| Compound | Space group | System | Functional | Remark | Result | experimental value |
|---|---|---|---|---|---|---|
| tetragonal BSbO4 | I-4, tetragonal | (100) facet, film thickness 7.2 Å | DFT-r2SCAN | - | electron affinity 3.52 eV | - |
| trigonal MgGeN2 | P3m1, trigonal | ε_biaxial = -2.25%, strain plane (0001) in the ordered-cell basis | DFT (LDA) | - | calculated widest gap near the Fermi level 0.402 eV; calculated gap between filled and empty levels 0.402 eV | MgGeN2 (Pna21): band gap 4.28 eV (film, optical transmittance) |
| Sr2H3NO6 | P-62m | - | DFT-PBE | - | static dielectric constant 9.7 | - |
| monoclinic ScGe2NbTe8 | Cm, monoclinic | - | DFT-PBEsol | - | mean distance from Ge to its 4 nearest neighbours 2.709 Å | - |
| CoNiGeSi | P21/m | (010) surface, 9.7 Å film | SevenNet-0 (machine-learned potential) | - | surface energy 1.38 J/m2 | - |
| TaWMoP3 | Amm2 | C substituting for P (next to 4 Mo and 2 W), 16.7% C | r²SCAN+rVV10 | - | density of states within about 0.4 eV of the Fermi level 0.363 states/eV per atom | - |
| chalcopyrite ZnSnP2 | - | (110) facet, film thickness 4.0 Å | DFT-PBE | doubtful: it includes the strain energy of another functional's geometry | surface energy 0.63 J/m2 | - |
| monoclinic SnPtS2Se2 | P2/m, monoclinic | two-dimensional structure, 1L | PBE+D3(BJ) | - | calculated smallest direct gap 1.512 eV | - |
| cubic K2TaSbO6 | Fm-3m, cubic | F dopant on an O site, substituted fraction x = 1/24 | DFT-PBEsol | - | lattice constant a 8.018 Å; mean distance from the doped site to its 2 nearest neighbours 2.122 Å; change in volume per atom 2.531 % | - |
| trigonal Cu2InScO4 | P-3m1, trigonal | - | DFT-r2SCAN | - | formation energy -1.96 eV/atom | - |
| tetragonal NiIn2 | I4/mcm, tetragonal | (100) facet, film thickness 9.5 Å | DFT-PBEsol | doubtful | density of states within about 0.2 eV of the Fermi level 0.460 states/eV per atom | - |
| trigonal InGaAs2 | P3m1, trigonal | Ge dopant on a Ga site, (0001)-oriented, in-plane biaxial strain of -1.5%, 1 of 9 sites doped | DFT-PBE | doubtful | substitution energy 1.10 eV | - |
| trigonal GaP | P3m1, trigonal | Pb dopant on a Ga site, substituted fraction x = 1/18 | DFT-PBE | - | lattice constant a 3.918 Å; lattice constant c 6.438 Å; mean distance from the doped site to its 4 nearest neighbours 2.670 Å; change in volume per atom 2.554 % | - |
| MoO3-II | P21/m, monoclinic | - | vdW-DF-cx | doubtful | hole mass (harmonic mean over directions) 1.693 m_e | - |
| hexagonal Ni2Al5 | P63/mmc, hexagonal | - | DFT-r2SCAN | - | lattice constant a 7.774 Å; lattice constant c 7.403 Å | - |
| rhombohedral HgSiCSe | R3m, rhombohedral | two-dimensional structure, 1L | PBE+rVV10L | - | density of states within about 0.2 eV of the Fermi level 0.425 states/eV per atom | - |
| monoclinic GaBAl2As2Sb2 | Cm, monoclinic | - | DFT-PBEsol | - | calculated band gap 0.15 eV | - |
| L10 NiFe | P4/mmm, tetragonal | (110) facet, film thickness 8.7 Å | DFT-PBE | - | density of states within about 0.2 eV of the Fermi level 0.852 states/eV per atom; spin polarisation near the Fermi level -57.00 %; largest spin moment on one atom 2.917 μB | - |
| orthorhombic NbNi3 | Pmmn, orthorhombic | (100) facet, film thickness 6.3 Å | PET-OMat-S (machine-learned potential) | - | surface energy 2.23 J/m2 | - |
| orthorhombic Co3B | Pnma, orthorhombic | (100) facet, film thickness 7.6 Å | SevenNet-l3i5 (machine-learned potential) | - | surface energy 2.68 J/m2 | - |
| tetragonal WGe2 | I4/mmm, tetragonal | - | DFT-PBE | - | formation energy 0.14 eV/atom | - |
| tetragonal HfTaC2 | P4/mmm, tetragonal | N dopant on a C site (next to 2 Hf and 4 Ta), 6.25% N substitution | DFT-PBEsol | - | density of states within about 0.4 eV of the Fermi level 0.244 states/eV per atom | - |
| hexagonal InGaS2 | P63mc, hexagonal | two-dimensional structure, 3 layers thick | r²SCAN+D3(BJ) | doubtful | electron affinity 5.16 eV | - |
| 3R-NbS2 | R3m | sheet, 1 layer | rVV10 | - | density of states within about 0.2 eV of the Fermi level 0.982 states/eV per atom | - |
| rhombohedral CdHgSSe | R3m, rhombohedral | neutral Hg-on-Cd antisite defect, 28 atoms per supercell, pure elements as reference | PET-OMat-S (machine-learned potential) | - | formation energy 0.92 eV | - |
| wurtzite GaAs | P63mc | (11-20) surface, 8.0 Å film | PBE+D3 | - | electron affinity 3.76 eV | GaAs (F-43m): electron affinity 4.1 eV |
| InScO3 | P3m1 | (11-20) surface, 11.8 Å film | DFT-HSE06 | - | calculated band gap 3.52 eV | - |
| cubic Al | Fm-3m, cubic | - | DFT-PBE | - | volume 16.5 Å³/atom | volume 16.41 Å³/atom (diffraction) |
| tetragonal ThBiSe | P4/nmm, tetragonal | - | r²SCAN+rVV10 | - | density of states within about 0.2 eV of the Fermi level 0.414 states/eV per atom | - |
| rhombohedral HfZrCN | R3m, rhombohedral | neutral Zr vacancy, 28 atoms per supercell, pure elements as reference | PET-OMat-S (machine-learned potential) | - | formation energy 4.99 eV | - |
| orthorhombic SiGeO4 | Cmmm, orthorhombic | neutral Ge vacancy, 24-atom simulation cell | DFT-PBE | doubtful: the moment doesn't fit the electron count, so bands are partly filled on this k-mesh | net spin moment of the cell 3.559 μB; largest spin moment on one atom 0.383 μB | - |
| anatase HfO2 | I41/amd | (001) surface, 7.9 Å film | DFT-r2SCAN | - | ionization potential 6.16 eV | - |